compound, symmetry, case, experimental value, functional, remark, result
orthorhombic CaGe, "Cmcm, no. 63", -, -, GGA-PBEsol, -, volume 24.0 Å³ per atom
Fe2Al3Si, P4mm, -, -, r²SCAN, -, formation energy -0.26 eV per atom
rhombohedral SnGe7Te8, "R3m, no. 160", interstitial H atom, -, "r²SCAN+rVV10, against HSE06's band edges", -, "defect's deepest level, from the nearer band edge 0.08 eV; defect's acceptor level, above the valence-band top 0.08 eV; formation energy of interstitial H⁺ at the valence-band top 1.82 eV"
Be26FeSe27, F-43m, -, -, r²SCAN, the magnetic order is undecided, largest atomic moment 3.28 μB; magnetisation 0.05 T
rhombohedral MgZnTeSe, "R3m, no. 160", -, -, "the study of doping limits (r²SCAN+rVV10, against HSE06's band edges)", -, n-type doping limit below the conduction-band bottom 0.28 eV; p-type doping limit above the valence-band top -0.37 eV; lower doping limit -0.37 eV
calciotantite (CaTa4O11), -, interstitial S atom, -, "r²SCAN, against HSE06's band edges", -, "defect's donor level, below the conduction-band bottom 2.40 eV; defect's acceptor level, above the valence-band top 3.44 eV; defect's deepest level, from the nearer band edge 2.40 eV"
(001)-oriented monoclinic Sn2OF5 surface, "C2/m, no. 12", -, -, r²SCAN, -, ionization energy 7.05 eV
monoclinic HfS3, "P2_1/m, no. 11", -, -, an optimally tuned hybrid (PBE-based), -, tuned share of exact exchange at short range 25.9 %; spread of the Wannier function that it's tuned on 2.32 Å²
(100)-oriented cubic BaB6 surface, "Pm-3m, no. 221", -, "work function 3.4 eV ((100) face, 300 K, field-emission retarding potential)", r²SCAN, -, work function 2.40 eV
triclinic Ge2Te3, "P1, no. 1", -, -, G0W0 with spin-orbit coupling, -, calculated band gap 1.97 eV
(11-1)-oriented monoclinic Cu2Ta4O11 surface, "C2/c, no. 15", -, -, r²SCAN, -, surface energy 1.15 J/m²
rhombohedral MgCdO2, "R-3m, no. 166", -, -, HSE, -, calculated least direct gap 3.48 eV; calculated band gap with spin-orbit coupling 2.98 eV